First-principles data

Compound; Space group; Functional; Result; experiment
platinum; -; LDA; volume 14.7 Å³ per atom; volume = 15.09 Å³/atom (diffraction)
ordered Ga0.5Al0.5Sb; Cm; HSE06@PBE; calculated smallest direct gap 1.349 eV; -